Simulation summary

PBE predicts that the (11-20) surface of ZnSiSb2 in P3m1 (6.5 Å film) has a computed energy gap of 0.0 eV.
PBEsol gives a (001)-oriented film of CdO (approx. thickness 12 Å, Mg instead of the outermost Cd) a computed energy gap of 0.5 eV.
PBE predicts that a (11-20)-oriented CsNaF2 surface in No. 166 (film 7.6 angstroms in thickness) has a computed energy gap of 4.7 eV.
HSE06@PBE predicts that InAl5N6 in No. 8 has a computed energy gap of 3.7 eV.
r²SCAN gives a (1 0 0)-oriented YScN2 surface in No. 129 (film 6.7 angstroms in thickness) a computed energy gap of 1.3 eV.
LDA predicts that In2GaAlN4 in Cm has a computed energy gap of 1.0 eV.
LDA (VWN) gives a two-dimensional crystal of PtS2 a computed energy gap of 1.7 eV.
HSE06@PBE gives Al5P4As in No. 44 a computed energy gap of 2.1 eV.
PBE predicts that a (1 1 0)-oriented HfZrO4 surface in No. 88 (film 5.4 angstroms in thickness) has a computed energy gap of 2.9 eV.
PBEsol predicts that a (110)-oriented film of CrCo (≈9-Å-thick layer, film plane {100} in the underlying cubic frame, outermost Cr exchanged for Mn) (remark: doubtful) has a computed energy gap of 0.0 eV.
HSE06 gives the (110) surface of SnTiO4 in I41md (9.5 Å film) a computed energy gap of 3.9 eV.
HSE06@PBE gives a (11-20)-oriented CaMg2Bi2 surface in No. 164 (film 4.7 angstroms in thickness) a computed energy gap of 1.7 eV.
PBEsol gives a (1 1 0)-oriented VCoSi surface in No. 216 (film 3.8 angstroms in thickness) a computed energy gap of 0.0 eV.
When bulk Al (phase not stated) is measured, the band gap is 0 eV (a metal, no gap). PBEsol gives the (10-10) surface of hcp Al in P63/mmc (12.4 Å film) a computed energy gap of 0.0 eV.
PBE0@PBE predicts that AlGa3Se4 in No. 156 has a computed energy gap of 2.5 eV.
HSE03 gives a (10-10)-oriented AlGaN2 surface in No. 166 (film 5.1 angstroms in thickness) a computed energy gap of 0.3 eV.
PBEsol gives MoWO6 in No. 99 a computed energy gap of 0.2 eV.
Measurements on bulk Ca2Si (Pnma) find a band gap of 0.9 eV (298 K). HSE06@PBE predicts that the (111) surface of Ca2Si in Fm-3m (4.1 Å film) has a computed energy gap of 1.0 eV.
HSE06@PBE predicts that a (0 1 0)-oriented Ge2N2O surface in No. 36 (film 5.8 angstroms in thickness) has a computed energy gap of 2.6 eV.
In the lab, NaBiS2 (alloy, Fm-3m) shows a band gap of 1.4 eV (nanostructure, optical absorption). WC gives the (11-20) surface of NaBiS2 in R-3m (4.0 Å film) a computed energy gap of 2.3 eV.
PW91 predicts that a (001)-oriented film of MnO (approx. thickness 11 Å, Mg instead of the outermost Mn) has a computed energy gap of 0.0 eV.
In the lab, ZrTiO4 (alloy, Pbcn) shows a band gap of 3.65 eV (diffuse reflectance at room temperature). RPBE gives ZrTiO4 in No. 26 a computed energy gap of 2.6 eV.
When Cs2SnBr3I3 (cubic, Fm-3m) is measured, the band gap is 1.43 eV. PBEsol predicts that Cs2SnBr3I3 in Fmm2 has a computed energy gap of 0.3 eV.
LDA predicts that Ge4Bi3SbSe10 in No. 6 has a computed energy gap of 0.2 eV.
HSE06@PBE predicts that InGaSSe in R3m has a computed energy gap of 1.1 eV.
GLLB-SC predicts that a (010) film of CsRbAu2Se2 (about 11 Å thick (on the ordered crystal's own axes), with Na for the outermost Rb) has a computed energy gap of 3.4 eV.
PBE predicts that Nb3MoCo2 in No. 42 has a computed energy gap of 0.0 eV.
In the lab, HfSiO4 (amorphous) shows a band gap of 6.0 eV. WC gives HfSiO4 in No. 113 a computed energy gap of 3.1 eV.
HSE06 predicts that Ge3Sn in No. 156 (remark: doubtful: the step to a band edge, which was taken from another method's bands, may not hold here) has a computed energy gap of 0.0 eV.
HSEsol predicts that In2Al2P3As in Amm2 has a computed energy gap of 2.0 eV.
Measurements on bulk ZnO (zinc blende, F-43m) find a band gap of 3.27 eV. HSE06@PBE gives the (110) surface of ZnO in F-43m (11.3 Å film) a computed energy gap of 2.7 eV.
Measurements on bulk GeBiSbTe4 (trigonal, R-3m) find a band gap of 0.2 eV. rev-vdW-DF2 gives a sheet of GeBiSbTe4 in R3m (1 layer) a computed energy gap of 0.4 eV.